First-principles data

Pd2CuSn (P4/mmm) | r2SCAN+SOC | volume 15.3 Å³/atom
Ga2B2N3Sb (R3m) | vdW-DF2 | volume 13.1 Å³/atom
Pd6In3Hf2Ga (Cmmm) | MS0 | volume 17.0 Å³/atom
Sr2Ir2Zn3Cd (Pm) | r2SCAN+rVV10 | volume 22.8 Å³/atom
ordered SnS1.5Te0.5 (P-3m1), biaxially strained by +0.5% in the (0001) plane | r2SCAN+D3(BJ) | volume 25.8 Å³/atom
Cu2SnS3 (Imm2) | BEEF-vdW | volume 21.1 Å³/atom; vs lab value: Cu2SnS3 (Cc): volume 20.11 Å³/atom (diffraction)
SiAsS (P-1), -1.2% strain applied along the [100] axis | rev-vdW-DF2 | volume 22.9 Å³/atom
Ga6AlSb7 (R3m) | r²SCAN | volume 28.9 Å³/atom
GaS (Pnnm) | r²SCAN | volume 22.8 Å³/atom; vs lab value: GaS (P63/mmc): volume 21.57 Å³/atom (diffraction)
TiSi4C5 (I-4) | HSEsol | volume 10.7 Å³/atom
KAlS3 (Cmc21) | BEEF-vdW | volume 26.8 Å³/atom
Y2PdPtAu2Ag2 (C222) | HSE06 | volume 18.8 Å³/atom
MgGa2 (C2/c) | r²SCAN | volume 18.4 Å³/atom; vs lab value: MgGa2 (P63/mmc): volume 19.01 Å³/atom (diffraction)
Al3PAs2 (P6_3mc), -2% strain applied along the [1-100] axis | PET-OMAD-S+D3(BJ) (machine-learned potential) | volume 21.3 Å³/atom
KLi2VO4 (I-42m), at 2.5 GPa | PBEsol | volume 11.8 Å³/atom
Sc6Ga2N (Fm-3m), -0.5% biaxial strain in the (001) plane | PBEsol | volume 18.1 Å³/atom